DFT results

ScHSSe [Cmc21], +1% biaxial strain in the (010) plane | r²SCAN+rVV10 | volume per atom 22.0 Å³/atom
Zr2Ag2Tl3Sn [Fmmm] | HISS | volume per atom 21.4 Å³/atom
Ti₂MoRh [#225] | PBEsol | volume per atom 14.6 Å³/atom
C₃H₉In [#86], at p = 4.5 GPa | r²SCAN+D3(BJ) | volume per atom 7.8 Å³/atom; vs measured: C3H9In (P42/n) at ambient pressure: volume 10.27 Å³/atom (100 K, diffraction)
1T-HfTe₂, uniaxial strain ∥ [11-20]: +1.6% | r²SCAN+D3(BJ) | volume per atom 31.0 Å³/atom
CuSiO₃ [#51] | r²SCAN+D3(BJ) (remark: not the ground state) | volume per atom 11.2 Å³/atom; vs measured: CuSiO3 (R-3): volume 15.50 Å³/atom (diffraction)
RuCoCu₂Al₆ [#156] | PBEsol | volume per atom 14.5 Å³/atom
TiWInC [#186] | HSE03 | volume per atom 14.5 Å³/atom
Mg3Al2SiO8 [Cm] | PET-MAD-S 1.6+D3(BJ) (machine-learned potential) | volume per atom 9.8 Å³/atom
Ca₆In₂O [#225] | r2SCAN | volume per atom 27.4 Å³/atom
Lu₂Si₂Se₇ [#12] | HSE06 | volume per atom 27.6 Å³/atom
CrPt₂Cd [#123] | SevenNet-l3i5 (machine-learned potential) | volume per atom 16.2 Å³/atom
La2Ru2CPb2 [C2/m], at 1 GPa | PBEsol | volume per atom 22.0 Å³/atom
Zr₂NiS₄ [#8], uniaxial strain ∥ [010]: -1.5% | GFN1-xTB (tight binding) (remark: doubtful: it relaxed to a cell whose proportions differ from the given one's by over 8%) | volume per atom 20.4 Å³/atom
MnS₆F₂ [#12], -2.4% (010) biaxial strain | r²SCAN+rVV10 | volume per atom 17.9 Å³/atom
PbS [Pm-3m], at 1.5 GPa | HSE06 | volume per atom 23.3 Å³/atom; vs measured: PbS (Fm-3m) at ambient pressure: volume 26.06 Å³/atom (250 K, diffraction)
Sr₂CuMnO₃Se [#129] | MACE-MPA-0 (machine-learned potential) | volume per atom 16.2 Å³/atom
AuVS₂ [#166], at p = 5 GPa | PET-MAD-S 1.6 (machine-learned potential) | volume per atom 16.4 Å³/atom; vs measured: AuVS2 (P63/mmc) at ambient pressure: volume 16.49 Å³/atom (diffraction)
tetragonal BiOI [P4/nmm] | MACE-MPA-0+D3(BJ) (machine-learned potential) | volume per atom 24.0 Å³/atom; vs measured: volume 24.16 Å³/atom (diffraction)
hanawaltite (Hg₇O₃Cl₂) | CHGNet 0.3.0 (machine-learned potential) | volume per atom 25.5 Å³/atom; vs measured: volume 22.09 Å³/atom (diffraction)
CrFePt6 [P4/mmm], -0.8% biaxial strain in the (110) plane | r2SCAN | volume per atom 14.7 Å³/atom
Mg₃TaSe₄ [#65] | MACE-MPA-0 (machine-learned potential) | volume per atom 20.1 Å³/atom
ordered Ge₁.₅Si₁.₅C [#6], +0.5% (001) biaxial strain | GFN1-xTB (tight binding) | volume per atom 18.1 Å³/atom
Cs2NiBi2 [Cmcm] | PBEsol | volume per atom 37.7 Å³/atom
C₄H₂₁NO₆ [#11] | CHGNet 0.3.0+D3(BJ) (machine-learned potential) | volume per atom 7.8 Å³/atom; vs measured: volume 8.27 Å³/atom (100 K, diffraction)
Hf₃GeO [#63] | PBEsol | volume per atom 15.7 Å³/atom
EuZn [Pnma] | PBEsol | volume per atom 25.7 Å³/atom; vs measured: EuZn (Pm-3m): volume 27.61 Å³/atom (diffraction)
U₂CoPtSn [#26] | PBEsol | volume per atom 19.1 Å³/atom
ZrSi₂ [#180] | rev-vdW-DF2 | volume per atom 16.6 Å³/atom; vs measured: ZrSi2 (Cmcm): volume 16.71 Å³/atom (diffraction)
Mn₂CoInN [#123], +2% (001) biaxial strain | PBEsol | volume per atom 11.5 Å³/atom
CaCoGe [#129], at p = 9 GPa | HSE12s | volume per atom 16.9 Å³/atom
Hf₃CoNi₂Si₃ [#156] | SevenNet-0 (machine-learned potential) | volume per atom 16.3 Å³/atom